Computed values

Calculations on the (11-20) surface plane of CdPbTe2 in R-3m (film thickness 4.4 Å) with PET-OMat-S (machine-learned potential) yield a surface energy of 0.08 J/m2.

Calculations on the (0001) surface of InGaO3 in R-3 (14.1 Å film) with PET-OMAD-S (machine-learned potential) yield a surface energy of 1.16 J/m2.

With DFT-PBEsol, we obtain for the (001) surface of rock-salt BaSe in Fm-3m (6.6 Å film) a surface energy of 0.32 J/m2.

Calculations on the (110) surface plane of stishovite (SiO2) (film thickness 12.0 Å) with rigid-ion Morse (force field) yield a surface energy of 1.82 J/m2. In experiments on SiO2 (phase not stated), the mean surface energy is 0.287 J/m².

With revPBE, we obtain for the (11-20) surface plane of NiAs-type PdSb (film thickness 8.2 Å) (remark: doubtful: it includes the strain energy of another functional's geometry) a surface energy of 0.66 J/m2.

With PET-OMat-S (machine-learned potential), we obtain for the (110) surface plane of fcc Ni (film thickness 6.2 Å) a surface energy of 2.44 J/m2. In the lab, Ni (Fm-3m) shows a mean surface energy of 1.94 J/m² (at melting point, in vacuum, zero creep).

Calculations on the (11-20) surface of TiWCN in P3m1 (7.2 Å film) with DFT (LDA) yield a surface energy of 3.55 J/m2.

Calculations on the (001) surface plane of CrB-type ScSi (film thickness 5.5 Å) with DFT-PBE (remark: doubtful: it includes the strain energy of another functional's geometry) yield a surface energy of 1.45 J/m2.

With PET-OMAD-S (machine-learned potential), we obtain for the (010) surface plane of NbVS4 in Cmmm (film thickness 16.6 Å) a surface energy of 0.36 J/m2.

Calculations on the (001) surface plane of C11b NbSi2 (film thickness 4.1 Å) with MACE-MPA-0 (machine-learned potential) yield a surface energy of 1.83 J/m2.

Calculations on the (111) surface plane of face-centered cubic Pt (film thickness 11.4 Å) with PET-OMAD-S (machine-learned potential) yield a surface energy of 1.59 J/m2. When Pt (Fm-3m) is measured, the mean surface energy is 2.49 J/m² (by extrapolating the liquid's surface tension to 0 K).

With SevenNet-0 (machine-learned potential), we obtain for the (11-20) surface of TiNbN2 in P-6m2 (8.7 Å film) a surface energy of 2.39 J/m2.

With DFT (LDA), we obtain for the (010) surface plane of InAlSc4N6 in C2/m (film thickness 14.0 Å) (remark: doubtful: it includes the strain energy of another functional's geometry) a surface energy of 2.93 J/m2.

With DFT-PBE, we obtain for the (0001) surface of D019 Fe3Ge in P63/mmc (8.3 Å film) (remark: doubtful: it includes the strain energy of another functional's geometry) a surface energy of 1.91 J/m2.

With SevenNet-0 (machine-learned potential), we obtain for the (100) surface plane of tetragonal HfO2 (film thickness 7.2 Å) a surface energy of 0.97 J/m2.

With DFT (LDA), we obtain for the (110) surface of PtAl in P4/mmm (18.1 Å film) (remark: doubtful: it includes the strain energy of another functional's geometry) a surface energy of 1.26 J/m2.

Calculations on the (10-11) surface of GaAlO3 in R-3 (8.1 Å film) with DFT-PBE yield a surface energy of 1.58 J/m2.

With PBE+D3(BJ), we obtain for the (001) surface plane of rock-salt LiCl in Fm-3m (film thickness 10.1 Å) a surface energy of 0.40 J/m2.

Calculations on the (001) surface plane of FeB-type TiSi (film thickness 12.3 Å) with PET-MAD-S 1.6 (machine-learned potential) yield a surface energy of 2.55 J/m2.

Calculations on the (100) surface plane of ordered Hf0.5Zr0.5Se2 in I-4m2 (film thickness 7.9 Å) with DFT-PBEsol (remark: doubtful: the cell's symmetry or starting geometry may have kept it from a lower structure) yield a surface energy of 0.40 J/m2.

With RPBE, we obtain for the (111) surface of K in Im-3m (7.6 Å film) (remark: doubtful: it includes the strain energy of another functional's geometry) a surface energy of 0.11 J/m2. In the lab, K (bcc, Im-3m) shows a mean surface energy of 0.149 J/m².

Calculations on the (001) surface plane of AlN in Fm-3m (film thickness 14.2 Å) with r2SCAN+rVV10 yield a surface energy of 1.82 J/m2.

With DFT-PBEsol, we obtain for the (0001) surface plane of A-type Lu2O3 (film thickness 5.8 Å) (remark: doubtful: it includes the strain energy of another functional's geometry) a surface energy of 0.92 J/m2.

Calculations on the (100) surface plane of AlYGe in Cmcm (film thickness 6.1 Å) with DFT (LDA) (remark: doubtful: it includes the strain energy of another functional's geometry) yield a surface energy of 1.39 J/m2.